## ScTeSe [Cm, No. 8]
MS-B86bl results
V/N: 29 Å³/atom

## Sb$_{2}$Se$_{2}$Te [R3m, No. 160], +2.4% [1$\bar{1}$00] uniaxial strain
rVV10 results
V/N: 30 Å³/atom
experimental value: unstrained Sb2Se2Te (R3m): volume 28.79 Å³/atom (diffraction)

## SnPb5SiO8 [Imm2]
r²SCAN results
V/N: 20 Å³/atom

## Ir2MnGa [P4/mmm]
optB86b-vdW results
V/N: 14 Å³/atom